Formula  Symmetry  Method  Result  observed
CAN-SiGeO₄ with 12 bridging CH₂ groups  -  r²SCAN-D4  binding of H2O 40.5 kJ/mol; density 2.20 g/cm³  -
B2 PdY  -  PBE  formation energy -0.88 eV/atom  PdY (phase not stated): formation enthalpy = -190 kJ/mol (298 K, high temperature calorimetry)
Sr2AlNbO6  Fm-3m  r²SCAN+rVV10  net magnetic moment 0.00 μB/atom  -
Heusler SnCuRh₂  Fm3̄m  r²SCAN  volume 14.6 Å³/atom  volume = 14.51 Å³/atom (diffraction)